First-principles data

Formula  Space group  System  Theory  V/N [Å³ per atom]  lab value
cubic LiRhAl2  Fm-3m  -  r2SCAN+rVV10  13.4  volume 13.35 Å³/atom (diffraction)
HfV2O6  Pbcn  -  HSE06  10.2  -
tetragonal Cu15Ga4Ge  P4/mmm  -  r2SCAN  12.2  -
tetragonal BiAl2S4  P4/nnc  -  r2SCAN+rVV10  24.0  -
Ti2AlN MAX phase  -  -  r2SCAN+rVV10  13.0  -
orthorhombic La3Zn3Si2  Cmcm  -  r2SCAN  23.0  -
hexagonal Sc3Co2In4  P-6  -  r2SCAN  19.1  -
MgTa2O6  Pbcn  -  r2SCAN  11.3  MgTa2O6 (P42/mnm): volume 11.38 Å³/atom (diffraction)
tetragonal Cu2InBSe4  I-42m  -  r2SCANh  20.3  -
orthorhombic SmNbN2  Pnma  -  r2SCAN  13.2  -
cubic metallic silver  Fm-3m  non-spin-polarized  r2SCAN+rVV10  16.9  Ag (Fm-3m): volume 17.06 Å³/atom (diffraction)
monoclinic Ag16HfSn7Te16Se8  Pm  -  r2SCAN+rVV10  30.9  -
BaIn2Al2  I4/mmm  -  r2SCAN+rVV10  26.3  -
cubic Ca6BiO8  Fm-3m  -  r2SCAN  14.9  -
monoclinic B2S2O9  C2  -  r2SCAN+rVV10  10.4  -
Zn3Mn2Ta4O16  P1  -  r2SCAN  11.5  -